Computed values

Task: estimate the HSE result for trigonal RbYW2O8 (P-3m1, No. 164).
Answer: V/N 20.6 A^3/atom

Q: What does GGA-PBE give for tetragonal KSiF5 (P42/mmc, No. 131)?
A: The V/N is 20.0 A^3/atom.

Task: estimate the r2SCAN+rVV10 result for SrBiO2Br (I4mm).
Answer: V/N 20.7 A^3/atom
Experimentally, SrBiO2Br (Cmcm) has a volume of 20.88 Å³/atom (diffraction).

Task: estimate the r2SCAN+U result for Bi2WO6 (Aea2).
Answer: V/N 13.9 A^3/atom
When Bi2WO6 (Pca21) is measured, the volume is 13.55 Å³/atom (diffraction).

Q: What does r²SCAN give for monoclinic Lu2Ge2O7 (lutetium digermanate) (C2/m, No. 12)?
A: The V/N is 13.6 A^3/atom.
Experiment gives Lu2Ge2O7 (P41212) a volume of 12.57 Å³/atom (diffraction).

Q: What does r²SCAN give for KNaGeB3 (R-3m)?
A: The V/N is 17.6 A^3/atom.

Q: What does r²SCAN give for hexagonal SrCaAu2Si2 (P-6m2, No. 187)?
A: The V/N is 23.1 A^3/atom.

Task: estimate the r2SCAN+rVV10 result for Rb2La3AsS4 (R-3m).
Answer: V/N 30.2 A^3/atom

Task: estimate the r2SCAN+rVV10 result for tetragonal Mg2SnSe4 (I-4, No. 82).
Answer: V/N 27.5 A^3/atom

Task: estimate the GGA-PBE result for Mg2TeS (P41212).
Answer: V/N 29.3 A^3/atom

Q: What does GGA-PBE give for orthorhombic ZrB (zirconium monoboride) (Pnma, No. 62)?
A: The V/N is 13.6 A^3/atom.

Task: estimate the r²SCAN result for monoclinic RbLuBeF6 (P21/m, No. 11).
Answer: V/N 13.3 A^3/atom